Computed values

Task: estimate the GGA-PBEsol result for orthorhombic Sc2CoNiZn2 [Pmma].
Answer: reflectance at 589 nm 58.98 %, refractive index at 589 nm 2.886, extinction coefficient at 589 nm 3.611, refractive index at 193 nm 1.391 and extinction coefficient at 193 nm 1.738

Task: estimate the GGA-PBEsol result for kesterite CdCu2GeSe4 [I-4] (on the lattice of MgCu2GeSe4).
Answer: reflectance at 589 nm 27.05 %, refractive index at 589 nm 2.912, extinction coefficient at 589 nm 0.814, refractive index at 193 nm 1.957 and extinction coefficient at 193 nm 2.134

Task: estimate the r²SCAN result for LaReIn5 [P4/mmm].
Answer: reflectance at 589 nm 50.36 %, refractive index at 589 nm 3.596, extinction coefficient at 589 nm 2.802, refractive index at 193 nm 1.078 and extinction coefficient at 193 nm 2.523

Task: estimate the GGA-PBEsol result for Ni5Ag4 [I4/mmm] (on the lattice of Pd5Ag4).
Answer: reflectance at 589 nm 58.36 %, refractive index at 589 nm 2.081, extinction coefficient at 589 nm 3.240, refractive index at 193 nm 1.040 and extinction coefficient at 193 nm 1.532

Q: What does GGA-PBEsol give for Ti2TaVN2 [P4mm] (-1.5% biaxial strain in the (100) plane)?
A: The reflectance at 589 nm is 55.28 %, the refractive index at 589 nm is 2.824 and the refractive index at 193 nm is 1.601.

Task: estimate the r²SCAN result for rutile-type ruthenium dioxide (+6.75% shear strain between [100] and [001]) (remark: doubtful: two programs disagree under PBEsol).
Answer: reflectance at 589 nm 56.76 %, extinction coefficient at 589 nm 1.631 and extinction coefficient at 193 nm 1.080

Task: estimate the OFR2 result for hexagonal Pt2Si3 [P63/mmc] (+0.5% uniaxial strain along [11-20]).
Answer: reflectance at 589 nm 47.51 %, refractive index at 589 nm 2.922, extinction coefficient at 589 nm 2.624, refractive index at 193 nm 2.088 and extinction coefficient at 193 nm 2.014

Q: What does r²SCAN give for monoclinic YWAs3 [P21/m] (-1.5% biaxial strain in the (001) plane)?
A: The reflectance at 589 nm is 38.48 %, the refractive index at 589 nm is 2.698, the extinction coefficient at 589 nm is 1.967, the refractive index at 193 nm is 1.558 and the extinction coefficient at 193 nm is 1.639.

Task: estimate the r²SCAN result for Sr2Mg5Si3 [P4mm].
Answer: reflectance at 589 nm 47.51 %, refractive index at 589 nm 3.950, extinction coefficient at 589 nm 2.366, refractive index at 193 nm 0.636 and extinction coefficient at 193 nm 1.849

Task: estimate the TM result for tetragonal Ti3Fe4Ga [P4/mmm] (+3% biaxial strain in the (001) plane).
Answer: reflectance at 589 nm 58.46 %, refractive index at 589 nm 4.797, extinction coefficient at 589 nm 3.547, refractive index at 193 nm 1.208 and extinction coefficient at 193 nm 2.198

Task: estimate the TM result for In [I4/mmm] (+2% uniaxial strain along [001]).
Answer: reflectance at 589 nm 91.32 %, refractive index at 589 nm 0.931, extinction coefficient at 589 nm 6.258, refractive index at 193 nm 0.088 and extinction coefficient at 193 nm 1.796
When unstrained In (I4/mmm) is measured, the refractive index is 2.31 (at 1560 nm, 298 K).

Task: estimate the r²SCAN result for Rh2Pd3Pt3 [C222].
Answer: reflectance at 589 nm 79.42 %, refractive index at 589 nm 1.948, extinction coefficient at 589 nm 5.401, refractive index at 193 nm 0.973 and extinction coefficient at 193 nm 1.636

Q: What does r²SCAN give for hexagonal Mo2Si [P-62m] (on the lattice of Fe2Si)?
A: The reflectance at 589 nm is 57.77 %, the refractive index at 589 nm is 5.182, the extinction coefficient at 589 nm is 3.296, the refractive index at 193 nm is 1.716 and the extinction coefficient at 193 nm is 2.951.

Q: What does r²SCAN+rVV10 give for trigonal Cd2HgSSe2 [P-3m1]?
A: The reflectance at 589 nm is 32.79 %, the refractive index at 589 nm is 3.592, the extinction coefficient at 589 nm is 0.539, the refractive index at 193 nm is 1.356 and the extinction coefficient at 193 nm is 1.835.

Task: estimate the r²SCAN+rVV10 result for rhombohedral graphite (C) [R-3m] (+1% uniaxial strain along [0001]).
Answer: reflectance at 589 nm 27.12 %, refractive index at 589 nm 2.518, extinction coefficient at 589 nm 1.202, refractive index at 193 nm 0.840 and extinction coefficient at 193 nm 0.622
In the lab, unstrained C (diamond cubic, Fd-3m) shows a refractive index of 2.382 (single crystal, at 1650 nm, spectroscopic ellipsometry).

Task: estimate the r²SCAN result for orthorhombic AgAl [Cmmm].
Answer: reflectance at 589 nm 61.48 %, refractive index at 589 nm 2.295, extinction coefficient at 589 nm 3.602, refractive index at 193 nm 0.722 and extinction coefficient at 193 nm 1.480